DFT results

formula, space group, case, method, remark, result, experiment
MnWO₄, P2/c, "(0 0 1) facet, 5.0 Å thick film", DFT-PBE, -, electron affinity χ 4.0 eV, -
RuPdNiSi₆, I4mm, "(1 0 0) facet, 3.9 Å thick film", DFT-PBE, -, electron work function 4.4 eV, -
Bi3Sb3SeS2Te6, -, sheet, DFT (LDA), -, mean distance to the closest neighbouring atom 2.905 Å; distance between the outermost atomic planes 7.298 Å; lattice parameter a 7.218 Å; mean Se–neighbor distance (3 nearest neighbors) 2.846 Å; mean S–neighbor distance (3 nearest neighbors) 2.726 Å, -
NiPS₃, C2/m, "neutral vacant phosphorus site (VP), 30-site supercell, all Δμ = 0 relative to the elemental phases", DFT (LDA), doubtful: it includes the strain energy of another functional's geometry, formation enthalpy 0.0 eV, -
Ta, Im3̄m, "(0 0 1) facet, 6.6 Å thick film", AM05, doubtful: it includes the strain energy of another functional's geometry, surface energy per unit area 3.0 J m⁻², "Ta (bcc, Im-3m): mean surface energy 2.8 J/m²"
HfGeSi4N8, Pm, -, DFT-PBEsol, doubtful, heat of formation -1.1 eV atom⁻¹, -
ordered EuSe₀.₇₅S₀.₂₅, Pm3̄m, -, DFT-PBE, doubtful: it includes the strain energy of another functional's geometry, excess enthalpy over a mechanical mixture of Fm3̄m EuS and Fm3̄m EuSe 12.43 meV per atom, -
ordered CaTe₀.₇₅Se₀.₂₅, Pm3̄m, -, DFT (LDA), -, average electron effective mass 0.30 m_e, -
zinc-blende CuO, -, "nitrogen substituting for oxygen (NO), N doping level: 6.25%", BLYP, -, N(E) within ~0.4 eV of E_F 1.025 states/eV per atom, -
Al8As7Sb, Pm, "neutral Al-on-As antisite (site 6 of 7), 32-atom cell, from the pure elements", TPSS, doubtful: it includes the strain energy of another functional's geometry, formation enthalpy 3.8 eV, -
rhombohedral WS₂, -, "phosphorus substituting for sulfur (PS) (site 1 of 2), site fraction 1/24", PET-OMAD-S+D3(BJ) (machine-learned potential), -, substitution energy 1.5 eV, -
Mg₂BiSb₃O₁₂, Cmm2, -, DFT-PBEsol, -, heat of formation -1.7 eV atom⁻¹, -
MgNiO₂, R3̄m, "neutral hydrogen at an interstitial site (Hᵢ), 28-site supercell, all Δμ = 0 relative to the elemental phases", revTPSS, doubtful: it includes the strain energy of another functional's geometry, formation enthalpy 2.2 eV, -
MgAgAs-type ScAuSn, -, "(1 1 0) facet, 11.3 Å thick film", PET-OMAD-S (machine-learned potential), -, surface energy per unit area 1.4 J m⁻², -
Ga4AlSb5, R3m, "(11-20) surface, 6.6 Å film", PBEsol+D3, doubtful: it includes the strain energy of another functional's geometry, surface energy per unit area 0.7 J m⁻², -
alpha-GaGeTe, -, -, PBE+D3(BJ), -, heat of formation -0.2 eV atom⁻¹, -
TiMoN₂, P6̄m2, "(112̄0) facet, 4.3 Å thick film", DFT-PBE, -, mean distance to the closest neighbouring atom 1.978 Å; distance between the top and bottom atomic planes of the slab 2.811 Å; shortest nearest-neighbor distance 1.934 Å, -
Mg₂ZnCl₆, C2/m, "2D sheet, 1 layer thick", PBE+D3(BJ), -, electron affinity χ 3.0 eV, -
TiO₂-B, -, "(1 0 0) facet, 17.5 Å thick film", DFT-PBEsol, doubtful: a label or description may not fit the structure that was computed, ionization energy 6.1 eV, "TiO2 (anatase, I41/amd): ionisation energy 7.3 eV (valence band maximum relative to vacuum)"
stishovite (SiO₂), P4₂/mnm, "(0 0 1) facet, 9.4 Å thick film", DFT-r2SCAN, -, calculated VBM–CBM gap 3.3 eV, "bulk SiO2 (P42/mnm): optical gap 8.75 eV (single crystal, 290 K, optical absorption threshold)"
SrCaSi, Pnma, "(001) surface, 9.0 Å film", DFT-PBE, -, calculated VBM–CBM gap 0.6 eV, -
PbSnGeTe₄, R3m, "2D sheet, 1 layer thick", DFT (LDA), doubtful, electron work function 5.4 eV, -
Sn₃SiGe₈, P31m, -, MACE-MPA-0 (machine-learned potential), -, "speed of sound (longitudinal, polycrystalline) 4.494 km/s; aggregate shear-wave velocity V_S 2.464 km/s; elastic-constant Debye temperature T_D 276.3 K", -
ordered GaSe₀.₂₅S₀.₇₅, P3m1, "iodine substituting for selenium (ISe), site fraction 1/4", PBE+D4, "doubtful: the moment doesn't fit the electron count, so bands are partly filled on this k-mesh", net μ_spin per cell 0.877 μB; largest on-site spin moment 0.059 μB, -
rock-salt SrO, Fm-3m, "(110) surface, 3.6 Å film", HSE06@PBE, -, calculated VBM–CBM gap 3.2 eV, bulk SrO (Fm-3m): band gap 5.7 eV
ordered Cd₀.₂₅Zn₀.₇₅O, Pm, "copper substituting for zinc (CuZn) (site 1 of 3), site fraction 1/12", PBE+U, -, calculated max. energy gap near E_F 0.441 eV; calculated gap between the highest occupied and lowest unoccupied levels 0.441 eV, "Cd0.25Zn0.75O (alloy, P63mc): band gap 2.46 eV (film, near-band-edge luminescence)"
AuAlSn₂, P3̄m1, "(112̄0) facet, 9.0 Å thick film", DFT-PBE, -, electron work function 4.2 eV, -
Zr₂CN, R3̄m, -, DFT-PBE, -, N(E) within ~0.4 eV of E_F 0.249 states/eV per atom, -
Ni₅AgIn₆, Pmmm, -, MACE-MPA-0 (machine-learned potential), -, heat of formation -0.1 eV atom⁻¹, -
ordered Sn₀.₅Ge₀.₅, F4̄3m, -, DFT (LDA), doubtful: it includes the strain energy of another functional's geometry, heat of formation 0.1 eV atom⁻¹, -
Ag₃Au₅, I4/mmm, "neutral vacant silver site (VAg) (next to 4 Ag and 8 Au), supercell of 32 atoms, under gold-rich conditions", DFT-PBEsol, -, formation enthalpy 0.7 eV, -
Sb₂Se₃, Pnma, "2D sheet, 2L", r2SCAN+D3(BJ), -, electron affinity χ 4.2 eV, Sb2Se3 (Pnma): electron affinity 4.15 eV